DFT-PBEsol run on calcite-type iron borate, +1% [0001] uniaxial strain finished: hole mass (harmonic mean over directions) = 0.854 m_e, largest spin moment on one atom = 3.812 μB, energy relative to the unstrained cell = 0.506 meV/atom, uniaxial stress, positive in tension = 1.851 GPa [expt.: unstrained FeBO3 (R-3c): ordered moment 4.7 μB (for Fe, at 77 K)]
MACE-MPA-0 (machine-learned potential) run on W in Im-3m finished: volume = 16 Å³ per atom [expt.: volume 15.85 Å³/atom (298 K, diffraction)]
WC run on Sr₂HfFeO₆ in Fm3̄m (remark: doubtful: it includes the strain energy of another functional's geometry) finished: formation energy = -2.7 eV per atom
DFT-r2SCAN run on PtAg₆ in I4/mmm (remark: doubtful: it includes the strain energy of another functional's geometry) finished: formation energy = 0.0 eV per atom